Simulation summary

triclinic ordered AgAl₀.₅In₀.₅Cl₄ (space group P1̄, triclinic); r2SCAN (remark: doubtful); harmonic mean of the directional hole effective masses: 3.903 m_0
orthorhombic ordered Hf₀.₅Ti₀.₅GeSi(110) surface (space group F222, orthorhombic), 4.4 Å thick layer; PBEsol (remark: doubtful: it includes the strain energy of another functional's geometry); surface energy per unit area: 1.68 J m⁻²
HfO2 (space group P42/nmc), F substituting for O, 25% F; HSE06 (remark: doubtful); calculated widest gap in the density of states around E_F: 4.654 eV; net spin magnetization integrated over the cell: 0.998 μB; largest local magnetic moment (spin contribution): 0.654 μB [expt.: undoped HfO2 (amorphous): band gap 5.7 eV (electron energy loss spectroscopy)]
FeB-type NiY(010) surface, 6.1 Å thick layer; PBEsol; surface energy per unit area: 1.44 J m⁻²
monoclinic Si₄TaTi (space group P2/c, monoclinic); PET-OMAD-S (machine-learned potential); volume per atom: 14.1 A^3/atom
hexagonal magnesium monosulfide (space group P6₃mc, hexagonal), Li on the Mg site (Li(Mg)) (site 4 of 4), 1 out of 24; r2SCAN; cell parameter a: 4.002 angstrom; lattice constant c: 26.15 angstrom; avg. dopant–NN distance (4 neighbors): 2.461 angstrom; relative change in mean atomic volume: -0.097 %
L21 Co₂MnTi(110) surface, 6.2 Å thick layer; PBE (remark: doubtful); density of states N(E) averaged over approximately E_F ± 0.2 eV: 0.891 states/eV per atom; spin polarization near E_F: -15.47 %; largest local magnetic moment (spin contribution): 3.402 μB
trigonal titanium disulphide (space group P3̄m1, trigonal), two-dimensional crystal, 3L; PBE+D3(BJ) (remark: doubtful); density of states N(E) averaged over approximately E_F ± 0.2 eV: 0.150 states/eV per atom
monoclinic AlGaN₃Y (space group P2₁, monoclinic); rev-vdW-DF2; ΔH_f: -1.29 eV per atom
Ba3CaRu2O9 (space group P-3m1), neutral Ru vacancy, 30-atom cell, from the pure elements; MACE-MPA-0 (machine-learned potential); energy of formation: 6.92 eV
orthorhombic Al₂CoNi(100) surface (space group Pmma, orthorhombic), 6.1 Å thick layer; PET-OMat-S (machine-learned potential); surface energy per unit area: 1.71 J m⁻²
alpha-quartz GeO2 (space group P3221); PBE0@PBE; calculated lowest direct bandgap: 6.146 eV [expt.: band gap 6.6 eV (hexagonal, quartz type)]
rhombohedral zinc thioindate (space group R3m, rhombohedral), neutral Zn vacancy defect (v(Zn)), 28-atom supercell; PBE+D3(BJ); net spin magnetization integrated over the cell: 1.999 μB; largest local magnetic moment (spin contribution): 0.391 μB
Ga3AsSbP (space group Cm); PBEsol; formation energy referenced to the Cmc21 phases of Ga₃AsSb₂ and Ga₃AsP₂: 21.91 meV atom⁻¹
zinc blende mercury(II) selenide(110) surface, 8.9 Å thick layer; PBE; IP: 5.36 eV [expt.: HgSe (F-43m): ionisation energy 5.8 eV (photoelectric threshold)]
orthorhombic ordered Cd₀.₅Hg₀.₅S(100) surface (space group Pmn2₁, orthorhombic), 4.2 Å thick layer; PBEsol; average nearest-neighbour interatomic distance: 2.442 angstrom; film thickness measured between the outermost atomic centers: 2.485 angstrom; closest atom–atom distance: 2.437 angstrom
orthorhombic As₂CoMn (space group Pmn2₁, orthorhombic); PBE; volume per atom: 13.9 A^3/atom
Au (space group Fm-3m), (111) surface, 9.4 Å film; PBE (remark: doubtful: it includes the strain energy of another functional's geometry); surface energy per unit area: 0.66 J m⁻² [expt.: Au (Fm-3m): mean surface energy 1.35 J/m² (solid-vapor)]
C40 NbSi2 (space group P6422), (0001) surface, 11.0 Å film; PBEsol; density of states N(E) averaged over approximately E_F ± 0.2 eV: 0.752 states/eV per atom
MgCdZn2S4 (space group Cm), (010) surface, 3.9 Å film; LDA; IP: 6.58 eV
tetragonal Mg₄P₂Se (space group P4/mmm, tetragonal), Ag on the Mg site (Ag(Mg)) (next to 2 P and 2 Se), 1 out of 16; PBE; substitution energy: 1.42 eV
monoclinic As₇Fe₃NiSb (space group Pm, monoclinic); PBE; density of states N(E) averaged over approximately E_F ± 0.4 eV: 0.387 states/eV per atom; spin polarization near E_F: 13.60 %; largest local magnetic moment (spin contribution): 0.581 μB; formation energy referenced to the P2/m phases of Fe₃NiSb₈ and Fe₃NiAs₈: 27.96 meV atom⁻¹
GaSb (space group I-4m2), (100) surface, 13.6 Å film; PET-MAD-S 1.6 (machine-learned potential); surface energy per unit area: 0.44 J m⁻²
cobalt disilicide, (111) surface slab, approx. thickness 9 Å, V instead of the outermost Si; PBEsol; vacuum work function: 3.35 eV
K2PtS2 (space group C2/m), Fe substituting for Pt, 1 in 7; LDA; cell parameter a: 7.739 angstrom; b: 9.164 angstrom; lattice constant c: 3.563 angstrom; avg. dopant–NN distance (4 neighbors): 2.226 angstrom; relative change in mean atomic volume: -0.501 %
monoclinic Mo₃S₅Se (space group Cm, monoclinic), two-dimensional crystal, 2L; HSE06@PBE (remark: doubtful); IP: 5.71 eV
orthorhombic hafnium germanate (space group Cmmm, orthorhombic); CHGNet 0.3.0+D3(BJ) (machine-learned potential); volume per atom: 11.1 A^3/atom [expt.: HfGeO4 (I41/a): volume 10.34 Å³/atom (diffraction)]
diantimony tritelluride, Bi on the Te site (Bi(Te)) (6-fold site) in a sheet, doped with 8.33% bismuth, biaxially strained in-plane by -0.5%; PW91; vacuum work function: 4.52 eV
TiAuCu2 (space group P4/mmm); PET-OMat-S (machine-learned potential); second-order elastic constant C44: 73.90 GPa; polycrystalline Poisson's ratio ν (Hill average): 0.380
trigonal Al₆Cu₂Ru (space group P3̄m1, trigonal); PBE; density of states N(E) averaged over approximately E_F ± 0.4 eV: 0.382 states/eV per atom
rhombohedral AlGaInO₆Sc (space group R3, rhombohedral); WC (remark: doubtful: it includes the strain energy of another functional's geometry); formation energy referenced to the R3 phases of ScIn₂AlO₆ and ScGa₂AlO₆: 16.52 meV atom⁻¹
trigonal MoPRu (space group P31m, trigonal), neutral Ru-on-Mo antisite (Ru(Mo)), 27-atom supercell; PBE; density of states N(E) averaged over approximately E_F ± 0.4 eV: 0.663 states/eV per atom